Simulation summary

PBE gives ordered PtGe$_{0.5}$Si$_{0.5}$ [No. 26] a cell volume per atom of 16.2 Å3/atom. PBEsol predicts that Pd (palladium) has a cell volume per atom of 14.5 Å3/atom. In experiments on it, the volume is 14.75 Å³/atom (diffraction). PET-OMat-S+D3(BJ) (machine-learned potential) predicts that WS$_{2}$ (tungsten disulfide) [No. 194] has a cell volume per atom of 17.6 Å3/atom. When WS2 (P63/mmc) is measured, the volume is 17.68 Å³/atom (diffraction). PET-OMAD-S (machine-learned potential) predicts that CsKPtC2 [P2/m] (1 + 1 superlattice) has a cell volume per atom of 26.0 Å3/atom.